| Crystal | Space group | System | Functional | Remark | Result | lab value |
|---|---|---|---|---|---|---|
| Cd2 Mg1 Te6 Zn3 | P3m1 | - | LDA | - | hole mass (harmonic mean over directions) 0.244 m_e | - |
| MnCo5 | P-62m | - | PBEsol+DMFT | - | largest lasting moment of a d shell in the paramagnet 0.989 μB; largest instantaneous moment of a d shell 2.346 μB; mass enhancement of the quasiparticles 1.784 | - |
| Cu1 Mg1 O2 | Cmme | under uniaxial strain of -1.5% in the [010] direction | HSE06 | - | lowest optical phonon at the zone centre (negative if imaginary) -77.50 cm⁻¹ | - |
| Cu1 Mo2 Nb1 | P4/mmm | - | PBEsol | - | elastic constant C13 189.3 GPa; elastic constant C33 263.2 GPa; elastic constant C44 98.10 GPa; Drude plasma energy (mean over directions) 6.734 eV; Drude plasma energy (in the basal plane) 6.876 eV; Drude plasma energy (along c) 6.439 eV | - |
| As2 Nb5 P4 Ta1 | Imm2 | -3% biaxial (001) strain at constant perpendicular cell length | r2SCAN | - | mean distance to the nearest neighbour 2.502 Å; shortest distance from Nb to its first shell of neighbours 2.488 Å; longest distance from Nb to its first shell of neighbours 2.571 Å | - |
| KNbO3 | Amm2 | +3.38% shear strain between [001] and [100] | r2SCAN+D3(BJ)-ATM | - | energy relative to the unstrained cell 3.869 meV/atom; shear stress 2.957 GPa | - |
| Nb1 O7 Sc2 V1 | Cm | - | PBEsol | without LO-TO splitting | top optical phonon 817 cm⁻¹ | - |
| NaSr2LaSe4 | P2/m | -1% biaxial strain in the (001) plane | r2SCAN | - | lattice constant a 7.444 Å; lattice constant b 4.362 Å; lattice constant c 7.594 Å; density 4.638 g/cm³; mean distance to the nearest neighbour 3.029 Å; shortest distance from Se to its first shell of neighbours 2.989 Å | - |
| O4 Si1 Sn1 | Cmmm | strained +4.5% in shear between [001] and [010] | r2SCANh | - | calculated band gap 3.91 eV | - |
| Au1 Cu2 Pd2 | C2/m | - | LDA | - | density of states within about 0.4 eV of the Fermi level 0.475 states/eV per atom | - |
| S2 Se4 Sn3 | P3m1 | - | SevenNet-l3i5+D3(BJ) (machine-learned potential) | - | bulk modulus 30 GPa | - |
| Cu3 Ge1 N1 | Pm-3m | - | r2SCAN | - | energy of formation 0.43 eV per atom | - |
| Al1 In1 Ni2 Pt2 Ti2 | P-4m2 | - | MACE-MPA-0 (machine-learned potential) | - | energy of formation -0.69 eV per atom | - |
| dicopper antimonide | Fm-3m | - | MACE-MPA-0 (machine-learned potential) | - | volume 18.8 Å³ per atom | Cu2Sb (P4/nmm): volume = 16.28 Å³/atom (diffraction) |
| Ag1 Nb1 Pt2 | P4/mmm | - | HSE06 | - | density of states within about 0.2 eV of the Fermi level 0.565 states/eV per atom; mean Fermi velocity 4.637 10⁵ m/s | - |
| Br5 Fr2 Li3 | C2/m | - | SOGGA | - | mean electron mass 0.32 electron masses | - |
| Al1 As4 In4 Sb1 | R3m | - | r2SCAN | - | lowest optical phonon at the zone centre (negative if imaginary) 29.21 cm⁻¹ | - |
| BaNiAs | P-6m2 | - | r2SCAN | - | lowest optical phonon at the zone centre (negative if imaginary) 96.23 cm⁻¹ | - |
| C2 Si1 V1 W2 | Cm | - | HSE06 | doubtful: it includes the strain energy of another functional's geometry | energy of formation 0.10 eV per atom | - |
| mercury(II) telluride | F-43m | - | r2SCAN+D3(BJ)+SOC | - | volume 34.5 Å³ per atom | volume = 33.50 Å³/atom (diffraction) |
| As1 P1 Se1 Te2 | C2/m | - | r2SCAN+D3(BJ) | - | highest zone-centre vibration of the computed cell 291.3 cm⁻¹ | - |
| ZrRuSi2 | R-3m | - | HSE06 | - | elastic constant C13 98.98 GPa; elastic constant C33 254.5 GPa; elastic constant C44 80.52 GPa; Poisson's ratio (Hill average) 0.314; longitudinal speed of sound in a polycrystal 6.566 km/s; transverse speed of sound in a polycrystal 3.422 km/s | - |
| Al4 Ga1 N5 | Imm2 | - | PBEsol | - | lowest optical phonon at the zone centre (negative if imaginary) 154.1 cm⁻¹; mean electronic relative permittivity 4.861; long-wavelength refractive index (mean over directions) 2.205 | - |
| Au1 Ba1 Si1 Zn2 | I4mm | - | HSE06 | - | lowest optical phonon at the zone centre (negative if imaginary) 85.05 cm⁻¹ | - |
| Li3Cl2At | Imm2 | - | r2SCAN | - | lattice constant a 4.225 Å; lattice constant b 12.66 Å; lattice constant c 5.597 Å; density 3.347 g/cm³; mean distance to the nearest neighbour 2.453 Å | - |
| NaLi2N | I-4m2 | - | WC | without LO-TO splitting | top optical phonon 693 cm⁻¹ | - |
| Fe1 Ga1 Rh1 Zr1 | F-43m | +1.5% biaxial strain parallel to (001) | HSE06 | - | volume 14.8 Å³ per atom | - |
| In1 Li2 | Cmcm | - | LDA | - | energy of formation -0.37 eV per atom | - |
| Ge2 Hf1 O8 Sn1 | Cmm2 | - | PET-MAD-S 1.6 (machine-learned potential) | - | shear modulus (Hill average) 119.3 GPa; Young's modulus (Hill average) 303.9 GPa; Poisson's ratio (Hill average) 0.273; longitudinal speed of sound in a polycrystal 7.228 km/s; transverse speed of sound in a polycrystal 4.037 km/s; elastic Debye temperature 605.7 K | - |
| Tl3VO4 | Imm2 | - | HSE06 | - | calculated band gap 3.38 eV | - |
| CuAu-ordered GaAlAs2 | - | under 8 GPa | r2SCAN | - | lowest optical phonon at the zone centre (negative if imaginary) 88.54 cm⁻¹; mean lattice thermal conductivity at 300 K 48.43 W/(m K); lattice thermal conductivity across the c axis at 300 K 48.90 W/(m K); mean lattice thermal conductivity at 300 K with a single isotope of each element 49.18 W/(m K) | Al0.5Ga0.5As (alloy, F-43m) at ambient pressure: thermal conductivity = 11 W/(m K) (alloy) |
| Cu2 Fe1 In4 | I4/mmm | - | PET-OMat-S (machine-learned potential) | not the ground state; without LO-TO splitting | top optical phonon 202 cm⁻¹ | - |